Simulation summary

With r²SCAN, we obtain for SrLa4Ge2BiO [I4/mcm] a cell volume per atom of 29.7 Å³ per atom.
With r²SCAN+U+rVV10, we obtain for CoCrF7 [P1, triclinic] a heat of formation of -2.34 eV per atom.
With r²SCAN, we obtain for the (130) Fe7Al surface [C2/m, monoclinic] a vacuum work function of 3.91 eV.
With DD-r²SCANH with spin-orbit coupling, we obtain for barium carbonate (BaCO3) [Cmcm, orthorhombic] a computed electronic band gap of 7.70 eV.
With r²SCAN, we obtain for Mg3MnNi4 [Im-3m] a cell volume per atom of 13.3 Å³ per atom.
With r²SCAN+rVV10, we obtain for TcCCl7 [P-1] a density of 2.82 g/cc, a ΔE vs. competing phases of 6 meV atom⁻¹ and an E_coh of 3.32 eV per atom.
With r²SCAN+rVV10, we obtain for CsTlFe2O4 [P1] a shear modulus G of 19 GPa and an E-modulus of 47 GPa.
With HSE, we obtain for MnOs2O6 [P42/mnm, tetragonal] a computed electronic band gap of 0.00 eV.
With r²SCAN, we obtain for FrRbKAs [F-43m, cubic] a compression modulus of 15 GPa.
With r²SCAN+U, we obtain for Ni3TiO5 [P21/c, monoclinic] a cell volume per atom of 10.1 Å³ per atom.
With r²SCAN, we obtain for silicon(IV) oxide (SiO2) [I41/amd, tetragonal] a cell volume per atom of 8.5 Å³ per atom. Experimentally, SiO2 (P3121) has a volume of 12.56 Å³/atom (diffraction).
With r²SCAN+rVV10, we obtain for Bi2NiS4 [C2/m, monoclinic] a heat of formation of -0.44 eV per atom.
Calculations on HfNbNi2 [P4/mmm, tetragonal] with r²SCAN yield a computed electronic band gap of 0.00 eV.
Calculations on BaNi2Al [C2/m, monoclinic] with r²SCAN (remark: the magnetic order is undecided) yield a maximum magnetic moment on an individual atom of 0.07 μ_B, a J_s of 0.00 T and an abs(P(E_F)) of 5 %.
With r²SCAN+DMFT at 600 K with a fixed double counting, paramagnetic, we obtain for MnPo2 [P-3m1] (double counting: fixed, kelvin: 600) a computed paramagnetic-phase band gap from dynamical mean-field theory of 0.0 eV, a largest PM-state long-lived site magnetic moment along one axis calculated with DMFT of 3.37 μ_B and a largest instantaneous local magnetic moment along one axis from DMFT of 3.57 μ_B.
With r²SCAN, we obtain for Cu2TiO4F2 [C2/c, monoclinic] (spin-restricted) a cell volume per atom of 13.3 Å³ per atom.
With HSE, we obtain for La2HfO5 [Pnma, orthorhombic] a computed electronic band gap of 5.57 eV.
Calculations on the (10-10) ScCrS3 surface [P6322, hexagonal] with r²SCAN yield a surface energy of 0.78 J/m².
With r²SCAN+rVV10, we obtain for niobium triselenide (NbSe3) [P21/m, monoclinic] (spin-restricted) a density of 6.41 g/cc, an E_coh of 4.49 eV per atom and a density of states at the Fermi energy of 0.30 per eV per atom. In the lab, NbSe3 (monoclinic, Pm) shows a density of 6.406 g/cm³.
With r²SCAN, we obtain for LaZrO2 [P2/c, monoclinic] a heat of formation of -2.94 eV per atom.
With r²SCAN, we obtain for MnFeN [Pmn21] an energy by which the lowest altermagnetic ordering is favored over its best non-AM competitor of -15.7 meV per magnetic atom.
Calculations on FeInO3 [C2/m] with r²SCAN yield a density of 5.77 g/cc, a ΔE vs. competing phases of 34 meV atom⁻¹ and an E_coh of 4.85 eV per atom.
With r²SCAN, we obtain for AuGe2O3(BO3) [C2/c] a heat of formation of -1.66 eV per atom.
Calculations on Sc(AsF6)F2 [P212121] with r²SCAN+rVV10 yield a density of 3.24 g/cc, a ΔE vs. competing phases of -3 meV atom⁻¹ and an E_coh of 4.50 eV per atom.
With r²SCAN, we obtain for MnTiN [P4/mmm, tetragonal] a net magnetization of 0.00 μ_B/atom.
With a learned potential, quasi-harmonic to first order, on a structure that the potential relaxed and DFT didn't, we obtain for NaCl-type scandium monoarsenide an α_L (directional avg., 300 K, ML potential) of 9.1 ppm/°C, a linear thermal expansivity α averaged over 300–1000 K with a machine-learned force field of 9.7 ppm/°C, a mean Grüneisen constant at 300 K using a machine-learned force field of 1.37, a thermal pressure coefficient at 300 K from a machine-learning potential of 2.60 MPa/K, a linear thermal expansion coefficient along the a axis at 300 K from a machine-learning potential of 9.1 ppm/°C and a coefficient of thermal expansion in the b direction at 300 K calculated with a machine learning interatomic potential of 9.1 ppm/°C.
With r²SCAN+rVV10, we obtain for KCuS [Pnma, orthorhombic] a cell volume per atom of 28.6 Å³ per atom.
Calculations on BaSbSeS2 [P21/c, monoclinic] with vdW-DF-cx yield a heat of formation of -1.07 eV per atom.
Calculations on SrScO2 [R-3m] with r²SCAN yield a density of 5.09 g/cc, a ΔE vs. competing phases of 196 meV atom⁻¹, an E_coh of 5.87 eV per atom and a density of states at the Fermi energy of 0.31 per eV per atom.
With r²SCAN, we obtain for the (001) CoNiGe surface [Pnma, orthorhombic] a surface energy of 1.68 J/m².
With r²SCAN, we obtain for In2Ta2O5 [Pm, monoclinic] a density of 7.15 g/cc, a ΔE vs. competing phases of 124 meV atom⁻¹, an E_coh of 6.16 eV per atom and a density of states at the Fermi energy of 0.11 per eV per atom.
With r²SCAN, we obtain for ScMoO2 [P-1, triclinic] a density of 5.83 g/cc, a ΔE vs. competing phases of 120 meV atom⁻¹, an E_coh of 6.52 eV per atom and a density of states at the Fermi energy of 0.10 per eV per atom.